Simulation summary

Crystal & Space group & System & lab value & Theory & Computed smallest direct gap [eV] \\
\hline
Ba2CaWO6 & I4/m & - & band gap = 3.6 eV (powder, diffuse reflectance) & GLLB-SC & 5.285 \\
zinc blende Si$_{0.5}$Ge$_{0.5}$ & - & biaxial ε$_{∥}$ = -0.5%, (001) plane & - & PBE0 & 3.475 \\
orthorhombic ordered Sn$_{0.5}$Ge$_{0.5}$O$_{2}$ & Cmmm & fixed TiGeO$_{4}$ cell & - & DFT-LDA & 1.962 \\
rock salt lead telluride & Fm-3m & - & smallest direct gap = 0.32 eV (rocksalt, 300 K, direct) & HSE & 1.070 \\